Hf$_{3}$Te$_{5}$S (P3m1, #156) | r2SCAN | volume per atom 30.8 Å3/atom
Cs$_{2}$Mo$_{3}$O$_{10}$ (C2/c, #15) | HSE06 | volume per atom 20.1 Å3/atom
MnTiO$_{4}$ (Cmmm, #65) | r²SCAN+U | volume per atom 9.9 Å3/atom
Hg2WO4 (C2/c) | r²SCANh | volume per atom 16.3 Å3/atom
Mo$_{2}$O$_{6}$·H$_{2}$O (Cm, #8) | r2SCAN | volume per atom 12.6 Å3/atom
La2Be2TiO7 (P-421m) | HSE06 | volume per atom 12.3 Å3/atom
CdGa$_{2}$SnP$_{4}$ (I-4, #82) | r²SCAN+rVV10 | volume per atom 22.4 Å3/atom
Rb$_{3}$C$_{6}$F$_{2}$ (P-3m1, #164) | r2SCAN | volume per atom 16.8 Å3/atom
hexagonal niobium disilicide | PBEsol | volume per atom 14.4 Å3/atom [experiment: volume 14.60 Å³/atom (diffraction)]
KNa$_{5}$AlAs$_{3}$ (C2/m, #12) | r2SCAN | volume per atom 24.9 Å3/atom
SrAg$_{4}$Au (P-6m2, #187) | r2SCAN | volume per atom 21.5 Å3/atom
magnesium gallate (P2$_{1}$3, #198) | r2SCAN | volume per atom 10.2 Å3/atom